First-principles data

## calcium metaniobate (space group C2/m)
MACE-MPA-0 (machine-learned potential) results
remark: without LO-TO splitting
ω_max(Γ): 814 1/cm
observed: CaNb2O6 (Pbcn): highest zone-centre phonon 904 cm⁻¹ (powder, FT-Raman at room temperature)

## IrNiSi (space group F-43m)
PET-OMat-S (machine-learned potential) results
remark: without LO-TO splitting
ω_max(Γ): 393 1/cm

## Hf2Co3Al (space group P63/mmc)
SevenNet-l3i5 (machine-learned potential) results
remark: without LO-TO splitting
ω_max(Γ): 365 1/cm

## Y3Sc2AlN6 (space group C2/m)
PET-OMat-S (machine-learned potential) results
remark: without LO-TO splitting
ω_max(Γ): 593 1/cm